Calculated properties

r²SCAN predicts that TiP (titanium monophosphide) (P6_3/mmc) has a unscreened plasma energy of free electrons of 2.88 eV, a least unscreened plasma energy over polarisations of 2.24 eV, a lowest plasmon of 20.21 eV, a plasmonic quality −ε1/ε2 at 633 nm of 0.07, a sunlight absorbed by an opaque piece of 46 % and a daylight through a 10 nm film of 29 %.
r²SCAN predicts that LaMg2Au2Sn2 (R-3m) has a unscreened plasma energy of free electrons of 4.26 eV, a lowest plasmon of 12.86 eV, a sunlight absorbed by an opaque piece of 48 %, a daylight through a 10 nm film of 20 %, a width of hyperbolic range of 0.00 eV and a mean interband ε2 from 800 to 2500 nm of 14.
r²SCAN predicts that Cu6AlSn (P-6m2) has a unscreened plasma energy of free electrons of 7.86 eV, a least unscreened plasma energy over polarisations of 7.68 eV, a lowest plasmon of 14.65 eV, a plasmonic quality −ε1/ε2 at 633 nm of 1.3, a sunlight absorbed by an opaque piece of 25 % and a daylight through a 10 nm film of 40 %.
r²SCAN predicts that LaAuAl3 (I4mm) has a unscreened plasma energy of free electrons of 4.16 eV, a least unscreened plasma energy over polarisations of 3.95 eV, a lowest plasmon of 13.23 eV, a plasmonic quality −ε1/ε2 at 633 nm of 0.15, a sunlight absorbed by an opaque piece of 41 % and a daylight through a 10 nm film of 20 %.
r²SCAN predicts that ScTaSn (P4/nmm) has a unscreened plasma energy of free electrons of 3.24 eV, a least unscreened plasma energy over polarisations of 2.25 eV, a lowest plasmon of 16.39 eV, a sunlight absorbed by an opaque piece of 47 %, a daylight through a 10 nm film of 23 % and a width of hyperbolic range of 0.00 eV.
r²SCAN predicts that Zr2IrGe2 (P4/mbm) has a unscreened plasma energy of free electrons of 2.17 eV, a least unscreened plasma energy over polarisations of 1.73 eV, a lowest plasmon of 19.21 eV, a sunlight absorbed by an opaque piece of 50 %, a daylight through a 10 nm film of 21 % and a width of hyperbolic range of 0.01 eV.
r²SCAN predicts that SrGa2Al2 (P4/nmm) has a unscreened plasma energy of free electrons of 4.32 eV, a least unscreened plasma energy over polarisations of 1.79 eV, a lowest plasmon of 12.99 eV, a sunlight absorbed by an opaque piece of 40 %, a daylight through a 10 nm film of 15 % and a width of hyperbolic range of 0.08 eV.
r²SCAN predicts that HfZrAuIn (P4mm) has a unscreened plasma energy of free electrons of 4.52 eV, a least unscreened plasma energy over polarisations of 3.59 eV, a lowest plasmon of 13.13 eV, a plasmonic quality −ε1/ε2 at 633 nm of 0.19, a sunlight absorbed by an opaque piece of 42 % and a daylight through a 10 nm film of 34 %.
r²SCAN predicts that Cu6Au (R-3m) has a unscreened plasma energy of free electrons of 8.35 eV, a plasmonic quality −ε1/ε2 at 633 nm of 1.6, a sunlight absorbed by an opaque piece of 19 %, a daylight through a 10 nm film of 40 %, a width of hyperbolic range of 0.00 eV and a mean interband ε2 from 800 to 2500 nm of 7.7.
r²SCAN predicts that La2Ag6Ga3 (P-62m) has a unscreened plasma energy of free electrons of 3.60 eV, a least unscreened plasma energy over polarisations of 3.35 eV, a lowest plasmon of 10.74 eV, a plasmonic quality −ε1/ε2 at 633 nm of 0.83, a sunlight absorbed by an opaque piece of 35 % and a daylight through a 10 nm film of 34 %.
r²SCAN+rVV10 predicts that CaLa2ScSe4 (P2/m) has a unscreened plasma energy of free electrons of 4.04 eV, a least unscreened plasma energy over polarisations of 3.87 eV, a lowest plasmon of 11.22 eV, a sunlight absorbed by an opaque piece of 50 %, a daylight through a 10 nm film of 78 % and a width of hyperbolic range of 0.00 eV.
r²SCAN gives Zr6AlC4 (Cmcm) a unscreened plasma energy of free electrons of 2.98 eV, a least unscreened plasma energy over polarisations of 1.94 eV, a lowest plasmon of 19.12 eV, a sunlight absorbed by an opaque piece of 52 %, a daylight through a 10 nm film of 28 % and a width of hyperbolic range of 0.00 eV.
r²SCAN predicts that CaLaRh4 (F-43m) has a unscreened plasma energy of free electrons of 4.29 eV, a lowest plasmon of 10.12 eV, a plasmonic quality −ε1/ε2 at 633 nm of 0.75, a sunlight absorbed by an opaque piece of 35 %, a daylight through a 10 nm film of 30 % and a mean interband ε2 from 800 to 2500 nm of 53.
r²SCAN predicts that Cu5Au2Zn (I4/mmm) has a unscreened plasma energy of free electrons of 8.31 eV, a least unscreened plasma energy over polarisations of 8.14 eV, a plasmonic quality −ε1/ε2 at 633 nm of 2.5, a sunlight absorbed by an opaque piece of 18 %, a daylight through a 10 nm film of 44 % and a width of hyperbolic range of 0.00 eV.
r²SCAN predicts that VFeNi2 (P4/mmm) has a unscreened plasma energy of free electrons of 3.31 eV, a least unscreened plasma energy over polarisations of 3.16 eV, a lowest plasmon of 10.97 eV, a sunlight absorbed by an opaque piece of 36 %, a daylight through a 10 nm film of 9 % and a width of hyperbolic range of 0.00 eV.
r²SCAN gives Hf3Nb2In3 (Immm) a unscreened plasma energy of free electrons of 2.70 eV, a least unscreened plasma energy over polarisations of 2.47 eV, a lowest plasmon of 15.60 eV, a sunlight absorbed by an opaque piece of 42 %, a daylight through a 10 nm film of 18 % and a width of hyperbolic range of 0.00 eV.
r²SCAN gives MgTi2 (I4/mmm) a unscreened plasma energy of free electrons of 2.82 eV, a least unscreened plasma energy over polarisations of 2.16 eV, a lowest plasmon of 12.72 eV, a sunlight absorbed by an opaque piece of 40 %, a daylight through a 10 nm film of 15 % and a width of hyperbolic range of 0.00 eV.
r²SCAN gives MgZrPtGa (F-43m) a unscreened plasma energy of free electrons of 5.06 eV, a lowest plasmon of 13.93 eV, a sunlight absorbed by an opaque piece of 45 %, a daylight through a 10 nm film of 32 % and a mean interband ε2 from 800 to 2500 nm of 24.
r²SCAN predicts that ScVFe2 (P4/mmm) has a unscreened plasma energy of free electrons of 4.73 eV, a least unscreened plasma energy over polarisations of 4.28 eV, a lowest plasmon of 14.89 eV, a plasmonic quality −ε1/ε2 at 633 nm of 0.05, a sunlight absorbed by an opaque piece of 41 % and a daylight through a 10 nm film of 23 %.
r²SCAN predicts that SrAl3 (P63/mmc) has a unscreened plasma energy of free electrons of 4.02 eV, a least unscreened plasma energy over polarisations of 3.95 eV, a lowest plasmon of 12.91 eV, a plasmonic quality −ε1/ε2 at 633 nm of 0.42, a sunlight absorbed by an opaque piece of 30 % and a daylight through a 10 nm film of 19 %.
r²SCAN predicts that Sr6Ag16N (Im-3m) has a unscreened plasma energy of free electrons of 3.42 eV, a lowest plasmon of 8.29 eV, a plasmonic quality −ε1/ε2 at 633 nm of 0.99, a sunlight absorbed by an opaque piece of 30 %, a daylight through a 10 nm film of 40 % and a mean interband ε2 from 800 to 2500 nm of 38.
r²SCAN gives LaCu2 (P6/mmm) a unscreened plasma energy of free electrons of 5.24 eV, a least unscreened plasma energy over polarisations of 4.37 eV, a lowest plasmon of 6.09 eV, a plasmonic quality −ε1/ε2 at 633 nm of 1.8, a sunlight absorbed by an opaque piece of 32 % and a daylight through a 10 nm film of 51 %.
r²SCAN predicts that Pd6Ge2S (P-62m) has a unscreened plasma energy of free electrons of 3.89 eV, a lowest plasmon of 15.32 eV, a plasmonic quality −ε1/ε2 at 633 nm of 0.23, a sunlight absorbed by an opaque piece of 41 %, a daylight through a 10 nm film of 26 % and a width of hyperbolic range of 0.00 eV.
r²SCAN gives Sc4As3S (Cmmm) a unscreened plasma energy of free electrons of 3.90 eV, a lowest plasmon of 17.91 eV, a sunlight absorbed by an opaque piece of 61 %, a daylight through a 10 nm film of 39 %, a width of hyperbolic range of 0.00 eV and a mean interband ε2 from 800 to 2500 nm of 3.8.
r²SCAN+rVV10 gives Y3InTe2 (Immm) a unscreened plasma energy of free electrons of 2.58 eV, a least unscreened plasma energy over polarisations of 2.16 eV, a lowest plasmon of 14.19 eV, a sunlight absorbed by an opaque piece of 56 %, a daylight through a 10 nm film of 41 % and a width of hyperbolic range of 0.00 eV.
r²SCAN predicts that Ba3LaO4 (I4/mmm) has a unscreened plasma energy of free electrons of 3.27 eV, a least unscreened plasma energy over polarisations of 2.80 eV, a lowest plasmon of 1.74 eV, a width of clear window above plasmon of 2.56 eV, a sunlight absorbed by an opaque piece of 58 % and a daylight through a 10 nm film of 93 %.
r²SCAN predicts that La4In5 (P63/mcm) has a unscreened plasma energy of free electrons of 2.39 eV, a least unscreened plasma energy over polarisations of 2.09 eV, a lowest plasmon of 11.67 eV, a plasmonic quality −ε1/ε2 at 633 nm of 0.51, a sunlight absorbed by an opaque piece of 36 % and a daylight through a 10 nm film of 27 %.
r²SCAN+rVV10 predicts that SrSn2Sb (P4/mmm) has a unscreened plasma energy of free electrons of 6.91 eV, a least unscreened plasma energy over polarisations of 6.05 eV, a lowest plasmon of 13.36 eV, a plasmonic quality −ε1/ε2 at 633 nm of 1.3, a sunlight absorbed by an opaque piece of 21 % and a daylight through a 10 nm film of 21 %.
r²SCAN predicts that In (indium) (Cmcm) has a unscreened plasma energy of free electrons of 9.92 eV, a least unscreened plasma energy over polarisations of 9.29 eV, a lowest plasmon of 11.03 eV, a plasmonic quality −ε1/ε2 at 633 nm of 2.4, a sunlight absorbed by an opaque piece of 10 % and a daylight through a 10 nm film of 15 %. In the lab, In (I4/mmm) shows a plasma energy of 10.9 eV (unrestricted Drude plus two-Lorentz fit).
r²SCAN predicts that LaNiZn (C2/m) has a unscreened plasma energy of free electrons of 3.92 eV, a least unscreened plasma energy over polarisations of 2.88 eV, a lowest plasmon of 12.23 eV, a plasmonic quality −ε1/ε2 at 633 nm of 0.14, a sunlight absorbed by an opaque piece of 40 % and a daylight through a 10 nm film of 24 %.
r²SCAN predicts that Sc6VBi2 (P-62m) has a unscreened plasma energy of free electrons of 1.50 eV, a least unscreened plasma energy over polarisations of 1.08 eV, a lowest plasmon of 13.78 eV, a sunlight absorbed by an opaque piece of 52 %, a daylight through a 10 nm film of 31 % and a width of hyperbolic range of 0.00 eV.
r²SCAN gives Sr2RhIrGa4 (Amm2) a unscreened plasma energy of free electrons of 4.48 eV, a least unscreened plasma energy over polarisations of 2.72 eV, a lowest plasmon of 13.13 eV, a plasmonic quality −ε1/ε2 at 633 nm of 0.73, a sunlight absorbed by an opaque piece of 40 % and a daylight through a 10 nm film of 42 %.